{"compound": "MnCoNi6", "space_group": "P4/mmm", "system": "ε_[001] = -0.5%, uniaxial", "method": "MEAM (force field)", "atomic volume [Å3/atom]": 11.1}
{"compound": "HfNbCN", "space_group": "P4/mmm", "method": "DFT (PBE)", "atomic volume [Å3/atom]": 11.4}
{"compound": "Cu2TaNbO6", "space_group": "R3", "system": "at 6 GPa", "method": "DFT (PBEsol)", "atomic volume [Å3/atom]": 10.6}
{"compound": "B2 NiMn", "method": "DFT (PBEsol)", "atomic volume [Å3/atom]": 11.8, "experiment": "volume = 13.23 Å³/atom (diffraction)"}
{"compound": "H4MnO2Br2", "space_group": "C2/m", "system": "ε_[010] = +2%, uniaxial", "method": "DFT (PBEsol)", "remark": "not the ground state", "atomic volume [Å3/atom]": 14.4}
{"compound": "TaMoS2Te2", "space_group": "P3m1", "system": "+2.4% (0001) biaxial strain", "method": "PBE+D3(BJ)", "atomic volume [Å3/atom]": 22.0}
{"compound": "KYSn2O6", "space_group": "P4/mmm", "method": "DFT (r2SCAN)", "atomic volume [Å3/atom]": 13.0}
{"compound": "Li4CaN2", "space_group": "I41/amd", "system": "+1.2% biaxial strain in the (001) plane", "method": "PBE+D3(BJ)", "atomic volume [Å3/atom]": 12.9}
{"compound": "HfReSi", "space_group": "P-62m", "method": "DFT (PBEsol)", "atomic volume [Å3/atom]": 15.5}
{"compound": "InGa5NSb5", "space_group": "Pmm2", "method": "DFT (PBEsol)", "atomic volume [Å3/atom]": 25.8}
{"compound": "wurtzite AlN", "space_group": "P63mc", "system": "+1% uniaxial strain along [0001]", "method": "DFT (PBEsol)", "atomic volume [Å3/atom]": 10.7, "experiment": "unstrained AlN (P63mc): volume = 10.43 Å³/atom (diffraction)"}
{"compound": "ordered Mg0.25Cd0.75Se", "space_group": "Amm2", "system": "ε_[100] = +1.5%, uniaxial", "method": "MACE-MPA-0+D3(BJ) (machine-learned potential)", "atomic volume [Å3/atom]": 28.3}
{"compound": "Ta2O5 (ditantalum pentoxide)", "space_group": "Cmmm", "method": "DFT (PBE)", "atomic volume [Å3/atom]": 14.1, "experiment": "Ta2O5 (Pmmm): volume = 12.73 Å³/atom (diffraction)"}
{"compound": "ordered Ta0.5Nb0.5C", "space_group": "P-6m2", "method": "DFT (PBE)", "atomic volume [Å3/atom]": 13.2}
{"compound": "NiSi", "space_group": "P4/mmm", "method": "PET-MAD-S 1.6 (machine-learned potential)", "atomic volume [Å3/atom]": 10.9, "experiment": "NiSi (Pnma): volume = 12.09 Å³/atom (diffraction)"}
{"compound": "LiCoF4", "space_group": "I41/amd", "method": "MACE-MPA-0 (machine-learned potential)", "atomic volume [Å3/atom]": 12.5, "experiment": "LiCoF4 (P21/c): volume = 10.65 Å³/atom (diffraction)"}